{"compound": "MgMn2P2O8", "space_group": "P21/c, No. 14", "method": "r2SCAN+U", "theoretical bandgap [eV]": 4.17}
{"compound": "D023 HfAl3", "space_group": "I4/mmm", "method": "r2SCAN", "ratio of the second-largest to the largest principal plasma energy": 1, "solar absorptivity of a planar surface [%]": 41, "light transmittance τv of a layer of thickness 10 nm under daylight illumination [%]": 16, "LSPR quality factor −ε′/ε″ (λ = 633 nm)": 0.00, "R(633 nm) [%]": 61, "reflectance difference between polarizations at 633 nm [points]": 7}
{"compound": "AlFeMg2PO3", "space_group": "P4/nmm, No. 129", "method": "r2SCAN", "lowest zone-center optical phonon frequency [cm⁻¹]": -218, "highest zone-centre vibrational wavenumber excluding the longitudinal-optical (LO) shift [cm⁻¹]": 840}
{"compound": "GaTi3C2 MAX phase", "method": "r2SCAN", "mass density [g/cm³]": 5.26, "E_hull (compound itself excluded from the hull) [meV/atom]": -9, "cohesive energy of the solid [eV per atom]": 6.28, "density of states at the Fermi energy [per eV per atom]": 0.28}
{"compound": "Nb2Zn3Al", "space_group": "R-3m", "method": "r2SCAN", "minimum over directions of the phonon-limited resistivity ρ at 300 K (r2SCAN, with SOC correction if any) [μΩ·cm]": 32.03}
{"compound": "Hf2NiGa3", "space_group": "Cm", "system": "(010) surface, no spin", "method": "r2SCAN", "γ_surf [J m-2]": 1.81}
{"compound": "InScS3", "space_group": "Cmc21, No. 36", "method": "HSE06", "theoretical bandgap [eV]": 2.65}
{"compound": "Sn4Pd2Pr", "space_group": "Cmcm, No. 63", "method": "r2SCAN+rVV10", "volume per atom [Å3/atom]": 22.6}
{"compound": "SrSiO3", "space_group": "R-3m", "method": "r2SCAN", "heat of formation [eV per atom]": -3.06, "measured": "SrSiO3 (C2/c): formation enthalpy = -1633 kJ/mol (298 K, Kubaschewski's thermochemical tables)"}
{"compound": "In2Zn3Te6", "space_group": "R3, No. 146", "method": "r2SCAN", "heat of formation [eV per atom]": -0.51}
{"compound": "IrLaO4", "space_group": "P21/c, No. 14", "system": "temperature: 300", "method": "PET-OMat, anharmonic (SCPH), static frequency at 300 K, on a structure that the potential relaxed and DFT didn't", "static-limit frequency of the softest q = 0 optical phonon at 300 K from SCPH with a machine-learned force field [cm⁻¹]": 52}
{"compound": "RhLiGeO4(100) surface", "space_group": "Imma, No. 74", "method": "r2SCAN", "γ_surf [J m-2]": 1.51}
{"compound": "åkermanite-type CoSr2Si2O7", "method": "r2SCAN+U, with HSE06's ε∞", "maximum electromechanical coupling coefficient k_t² [%]": 0.0, "piezoelectric voltage coefficient g33 along the direction of its maximum [mV m/N]": 0.8, "largest ratio of the squared effective piezoelectric coefficient e31,f to the absolute permittivity [GPa]": 0.2, "highest piezoelectric coupling k² for thickness-shear vibration [%]": 0.1}
{"compound": "ordered Mg0.125Zn0.875Se", "space_group": "F-43m, No. 216", "method": "r2SCAN, harmonic", "maximum phonon frequency (r2SCAN) [cm⁻¹]": 323, "DFT (r2SCAN) frequency of the lowest-lying period-doubling lattice mode (imaginary taken as negative) [cm⁻¹]": 42, "first phonon bandgap edge ratio f_upper/f_lower from r2SCAN (1 when no gap exists)": 1.274}
{"compound": "AlZnAsS", "space_group": "R3m, No. 160", "method": "Boltzmann equation in r2SCAN", "coherence fraction κC/(κP + κC) at 300 K from r2SCAN BTE calculations [%]": 0.56, "r2SCAN Boltzmann-transport lattice thermal conductivity anisotropy (highest/lowest direction) at 300 K": 1.00, "r2SCAN BTE phonon thermal conductivity κph in the direction of poorest heat conduction at 300 K [W/m-K]": 17.53, "average phonon broadening relative to mode frequency at 300 K from the BTE with the r2SCAN functional [%]": 0.99, "average lattice thermal conductivity at 300 K from the Boltzmann transport equation with r2SCAN [W/m-K]": 17.55}
{"compound": "NaCaNdF6", "space_group": "P3", "system": "(11-21) surface", "method": "r2SCAN", "γ_surf [J m-2]": 0.82}
{"compound": "W4Gd2O15", "space_group": "P21/c, No. 14", "method": "r2SCAN+U+rVV10", "remark": "the magnetic order is undecided", "net spin moment [μ_B/atom]": 0.00}
{"compound": "ReTa2B2(100) surface", "space_group": "P4/mbm, No. 127", "method": "r2SCAN", "work function φ [eV]": 4.33}
{"compound": "hexagonal antiperovskite Ba3SbN(10-10) surface", "method": "r2SCAN+rVV10", "valence band maximum below the vacuum level [eV]": 3.26}
{"compound": "Al3RuHf2(11-20) surface", "space_group": "P63/mmc, No. 194", "method": "PBEsol", "work function φ [eV]": 4.16}
{"compound": "Fe3Li2F8", "space_group": "P-1, No. 2", "method": "HSE06", "maximum local magnetic moment [μB]": 3.46, "saturation magnetization [T]": 0.32, "E(lowest non-FM order) − E(FM) [meV per magnetic atom]": -15}
{"compound": "Ag2ZnSiS4", "space_group": "Pc", "method": "Slack's formula on r2SCAN's elastic constants", "κL (Slack, 300 K) [W/m-K]": 0.858}
{"compound": "SnZrY", "space_group": "P4/nmm, No. 129", "method": "r2SCAN", "transport spin polarization (negative if minority spins dominate) [%]": 3, "minimum plasma frequency over all directions [eV]": 1.42, "ħω_p (largest principal component) [eV]": 3.06, "ρ × λ [10⁻¹⁶ Ω m²]": 25.8, "resistivity × electron MFP, best axis [10⁻¹⁶ Ω m²]": 19.5, "worst-axis ρλ product [10⁻¹⁶ Ω m²]": 72.4}
{"compound": "Hf6ON2", "space_group": "P-31m", "system": "(10-10) surface", "method": "r2SCAN", "γ_surf [J m-2]": 2.05}